## Ca<sub>2</sub>AlBiO<sub>6</sub> (P2<sub>1</sub>/c)
r2SCAN0 results
remark: doubtful
calculated widest gap near the Fermi level: 4.264 eV

## CaO (10-11) (P6<sub>3</sub>/mmc), t<sub>film</sub> = 8.3 Å
SCAN results
ionization energy: 5.41 eV

## 2H-SnS2 (P-3m1), Ag substituting for Sn, 1 in 9
r2SCAN+rVV10 results
substitution energy: 3.01 eV

## BaCdO<sub>2</sub> (Pnma)
SevenNet-l3i5 (machine-learned potential) results
volume: 17.7 Å³/atom
measured: volume = 16.86 Å³/atom (diffraction)

## AgAu3In4Sn4 (P-43m)
PBEsol results
remark: doubtful
density of states within about 0.4 eV of the Fermi level: 0.368 states/eV per atom

## CaBi<sub>2</sub>O<sub>4</sub> (C2/m), Sb on the Bi site (Sb<sub>Bi</sub>), 1 out of 8
r²SCAN results
substitution energy: -0.38 eV

## SrCu<sub>2</sub>SnSb<sub>2</sub> (P-3m1), Te on the Sb site (Te<sub>Sb</sub>), 1 out of 8
r²SCAN results
lattice constant a: 4.457 Å
lattice constant c: 8.719 Å
mean distance from the doped site to its 3 nearest neighbours: 2.622 Å
change in volume per atom: 0.729 %

## Mn<sub>2</sub>CrGeN (I4/mcm)
PBEsol+DMFT results
largest lasting moment of a d shell in the paramagnet: 1.175 μB
largest instantaneous moment of a d shell: 2.268 μB
mass enhancement of the quasiparticles: 2.675

## Sc<sub>2</sub>BiSbTe<sub>6</sub> (Cm)
SCAN+rVV10 results
calculated widest gap near the Fermi level: 0.830 eV
calculated gap between filled and empty levels: 0.830 eV

## Fe<sub>2</sub>RhPd (P4/mmm), Pt on the Pd site (Pt<sub>Pd</sub>), 1 out of 8
MACE-MPA-0 (machine-learned potential) results
substitution energy: -0.39 eV

## LaScO<sub>3</sub> (P2<sub>1</sub>/m)
r²SCAN results
remark: doubtful
hole mass (harmonic mean over directions): 2.122 m_e

## Tl<sub>2</sub>HSBr (100) (P2<sub>1</sub>/m), t<sub>film</sub> = 12.0 Å
HSEsol results
calculated band gap: 2.66 eV